DFT results

Formula & Space group & System & Theory & Result & experimental value \\
\hline
B1 Pb1 Ti3 & Pm-3m & - & PBEsol & mass density 7.533 g/cm^3; mean NN distance 2.330 Å; unit-cell edge length a 4.304 Å; mean bond length between the Ti site and its 2 nearest neighbours 2.152 Å & - \\
B2 PdCu & Pm-3m & - & PET-OMAD-S (machine-learned potential) & Hill shear modulus 47.60 GPa; Young's modulus E in the Hill approximation 130.5 GPa; elastic modulus C$_{11}$ 184.9 GPa; elastic modulus C$_{12}$ 159.4 GPa; elastic modulus C$_{44}$ 105.3 GPa; Poisson's ratio ν$_{H}$ in the Hill approximation 0.370 & - \\
ordered Li$_{2}$Se$_{0.5}$S$_{0.5}$ & R-3m & 1 + 1 superlattice & PET-OMat-S (machine-learned potential) & volume per atom 16.7 A^3/atom & - \\
211 MAX phase V$_{2}$AlC & - & at 3 GPa & PBEsol & relative volume variation -1.544 % & - \\
intermetallic LiCa$_{3}$ & Pm-3m & - & r2SCAN & electronic DOS in a window of about ±0.4 eV centered on the Fermi energy 0.941 states/eV per atom & - \\
TaMoN$_{2}$ (tantalum molybdenum nitride) & P-6m2 & - & PBEsol & elastic modulus C$_{33}$ 841.7 GPa; elastic modulus C$_{44}$ 291.2 GPa; Poisson's ratio ν$_{H}$ in the Hill approximation 0.230; longitudinal wave velocity of the polycrystalline aggregate 7.423 km/s; transverse wave speed c$_{T}$ in a polycrystalline solid 4.394 km/s; θ$_{D}$^el 668.4 K & - \\
alpha-Sn & Fd-3m & +2% uniaxial strain along [111] & PET-OMat-S (machine-learned potential) & lowest zone-center optical phonon frequency (negative if imaginary) 174.2 cm-1 & - \\
Cu3Au-type Ag$_{3}$Au & - & on the lattice of Ag3In & PBE & electronic DOS in a window of about ±0.2 eV centered on the Fermi energy 0.274 states/eV per atom; average Fermi velocity 10.51 10⁵ m/s & - \\
γ-CuBr & - & - & PBEsol & unit-cell edge length a 5.589 Å; mass density 5.459 g/cm^3; mean NN distance 2.420 Å; min. Cu–1NN distance 2.420 Å; longest Cu bond length in the first coordination shell 2.420 Å & a = 5.69 Å (γ, 298 K), density 5.06 g/cm³ (sphalerite) \\
ordered Mg$_{0.5}$Zn$_{0.5}$O & P-6m2 & -2% biaxial strain in the (0001) plane & PBEsol & ε$_{⊥}$ (normal to the (0001) plane) 1.949 % & - \\
CdSe (cadmium selenide) & P6$_{3}$/mmc & - & r2SCAN & mass density 6.805 g/cm^3; mean NN distance 2.858 Å; unit-cell edge length a 4.022 Å; length of lattice vector c 6.668 Å; d$_{min}$(Cd–any atom) 2.858 Å & CdSe (cadmoselite, wurtzite type, P63mc): density 5.66 g/cm³ (X-ray density) \\
Al2 As3 B1 & P3m1 & - & PBEsol & ΔH$_{f}$ -0.09 eV per atom & - \\
rorisite (CaFCl) & P4/nmm & - & LDA & calculated direct band gap 5.335 eV & - \\
tetragonal PtS & - & at 2.5 GPa & PBEsol & B$_{0}$ 162 GPa & - \\
LiScS$_{2}$ (lithium scandium sulfide) & R-3m & +2.25% uniaxial strain along [1-100] & PBEsol & unit-cell edge length a 3.704 Å; length of lattice vector c 17.89 Å; mass density 2.756 g/cm^3; mean NN distance 2.571 Å; min. S–1NN distance 2.558 Å; longest S bond length in the first coordination shell 2.656 Å & unstrained LiScS2 (R-3m): a = 3.687 Å (powder diffraction) \\
B1 In1 N1 Sb1 & R3m & - & LDA & ΔH$_{f}$ -0.01 eV per atom & - \\
CdS (cadmium sulfide) & P6$_{3}$mc & on the lattice of CdSe & r2SCAN+D3(BJ) & harmonic mean of the directional hole effective masses 0.390 m₀ & unstrained CdS (wurtzite, P63mc): hole mass 0.8 m_e \\
wurtzite ZnS & - & +3% biaxial strain in the (0001) plane & Stillinger-Weber (force field) & ΔE vs. the undeformed cell 10.56 meV/atom; half-trace of the in-plane stress tensor (compression negative) 3.063 GPa & - \\
rock-salt ScN & Fm-3m & - & PBE & electronic DOS in a window of about ±0.2 eV centered on the Fermi energy 0.021 states/eV per atom & - \\
SrMg2Bi2 & P-3m1 & - & PBEsol & volume per atom 31.4 A^3/atom & - \\
ordered Mg$_{0.25}$Zn$_{0.75}$Se & Cm & - & PBE+D3 & ΔH$_{f}$ -0.79 eV per atom & - \\
cubic LaH$_{2}$ & - & -0.5% biaxial strain in the (001) plane & PBE & electronic DOS in a window of about ±0.2 eV centered on the Fermi energy 0.322 states/eV per atom; average Fermi velocity 5.033 10⁵ m/s; ΔE vs. the undeformed cell 0.206 meV/atom; half-trace of the in-plane stress tensor (compression negative) -0.432 GPa & - \\
intermetallic CsAu & Pm-3m & +1.2% biaxial strain in the (110) plane & HSE06@PBE & calculated E$_{gap}$ 1.01 eV & unstrained CsAu (Pm-3m): optical gap 2.6 eV (optical absorption) \\
NaInO$_{2}$ (sodium indium oxide) & R-3m & - & PBEsol & B$_{0}$ 100 GPa & - \\